WMo2S2Se4 (Cm), +1.2% uniaxial strain along [010] by optB88-vdW -> computed min. direct gap 1.262 eV
AlAs₂B (P4̄m2), on the lattice of AlBP2 by hybrid DFT (HSE06) -> computed min. direct gap 1.118 eV
wurtzite ZnO (P63mc) by mBJ -> computed min. direct gap 2.624 eV; vs experimental value: band gap = 3.2 eV (300 K)
GaO₆Sc₃ (P3̄m1) by hybrid DFT (HSE06) -> computed min. direct gap 4.041 eV
ordered YSc₀.₅In₀.₅N₂ (Cmmm), -1.2% biaxial strain in the (001) plane by hybrid DFT (HSE06) -> computed min. direct gap 1.873 eV
ordered Zn₀.₆₂₅Hg₀.₃₇₅S (P3m1) by DFT (r2SCAN) -> computed min. direct gap 0.742 eV
orthorhombic tridymite (silica) (C222₁) by PBEsol0 -> computed min. direct gap 8.172 eV; vs experimental value: SiO2 (P42/mnm): optical gap = 8.75 eV (single crystal, 290 K, optical absorption threshold)
CaN₂Zr (R3̄m), +1% biaxial strain in the (0001) plane by GLLB-SC -> computed min. direct gap 2.572 eV
Ca2NF (I41/amd) by PBEsol+U -> computed min. direct gap 1.968 eV
CdKLiS₂ (I4̄m2) by TASK -> computed min. direct gap 3.729 eV
double perovskite La₂LiNbO₆ by hybrid DFT (HSE06) -> computed min. direct gap 5.164 eV
stannite-type Cu₂SiTe₄Zn, at 1.5 GPa by evGW0@r²SCAN -> computed min. direct gap 1.019 eV; vs experimental value: Cu2SiTe4Zn (stannite, I-42m) at ambient pressure: band gap = 1.47 eV (300 K, direct)
CsO₄Rb₂Tc (I4̄) by hybrid DFT (HSE06) -> computed min. direct gap 2.602 eV
ordered In₀.₅Ga₀.₅N (I4̄2d), +0.5% biaxial strain in the (001) plane by r²SCAN0 -> computed min. direct gap 2.330 eV; vs experimental value: In0.5Ga0.5N (alloy, wurtzite, P63mc): band gap = 1.75 eV (film, 295 K, optical absorption)
Zr3GeO8 (I-42m), +1.5% shear strain between [001] and [110] by AM05 -> computed min. direct gap 4.184 eV
Cd₃S₅SeZn₃ (P3m1), on the lattice of Mg3Zn3S5Se by B1WC -> computed min. direct gap 2.362 eV
CuAu-ordered copper gallium sulfide by DFT (PBEsol) -> computed min. direct gap 0.500 eV; vs experimental value: CuGaS2 (chalcopyrite, I-42d): band gap = 2.4 eV
Ge3SiO8 (R-3), on the lattice of Sn3SiO8 by hybrid DFT (HSE06) -> computed min. direct gap 0.980 eV
2H-molybdenum ditelluride, -0.5% uniaxial strain along [11-20] by M08-HX -> computed min. direct gap 3.387 eV; vs experimental value: MoTe2 (P63/mmc): smallest direct gap = 1.06 eV (roughly, as the A exciton's energy, at an unstated temperature, by spectroscopic ellipsometry, on exfoliated multilayer flakes)
trigonal selenium (P3₁21) by r²SCAN+D3(BJ) (remark: doubtful: it relaxed to a cell whose proportions differ from the given one's by over 8%) -> computed min. direct gap 1.289 eV; vs experimental value: smallest direct gap = 1.95 eV (at an unstated temperature)
SnSe2 (I-42d), -1.5% uniaxial strain along [110] by DFT (r2SCAN) -> computed min. direct gap 1.661 eV; vs experimental value: unstrained SnSe2 (CdI2 type, P-3m1): smallest direct gap = 1.62 eV (single crystal, 300 K, forbidden direct transitions, optical absorption edge)
AlNbO4 (Cmmm), -3% uniaxial strain along [100] by hybrid DFT (HSE06) -> computed min. direct gap 3.181 eV, E_strained − E_unstrained 19.28 meV per atom, uniaxial tensile stress (negative in compression) -20.15 GPa
InAsO4 (Cmcm), on the lattice of InVO4 by hybrid DFT (HSE06) -> computed min. direct gap 3.450 eV
Al₃BGaP₅ (R3m) by DD-PBE0 -> computed min. direct gap 1.615 eV
Sn2ZnO2Cl2 (C2/m) by hybrid DFT (HSE06) -> computed min. direct gap 3.355 eV
Bi₂S₂Te (C2/m), +1.5% uniaxial strain along [100], other dimensions held by HSE06+D3(BJ) -> computed min. direct gap 1.708 eV, E_strained − E_unstrained 1.792 meV per atom, uniaxial tensile stress (negative in compression) 1.369 GPa
RaSSrTe (R3m), +2% uniaxial strain along [0001] by hybrid DFT (HSE06) -> computed min. direct gap 2.915 eV
Fe₄Si₃Ti (P4/mmm) by HISS -> computed min. direct gap 1.736 eV, G_VRH 204.2 GPa, polycrystalline Young's modulus (Hill) 499.1 GPa, C11 568.9 GPa, C12 176.4 GPa, C13 151.6 GPa
AsCa₂CdSb (Cmc2₁) by hybrid DFT (HSE06) -> computed min. direct gap 1.347 eV
GeO₄Ti (P2₁/c) by hybrid DFT (HSE06) -> computed min. direct gap 3.222 eV
CaFHO (R3m) by r²SCAN+D4 -> computed min. direct gap 5.589 eV
LiSnN (P63mc), on the lattice of LiGeN by DFT-LDA -> computed min. direct gap 1.301 eV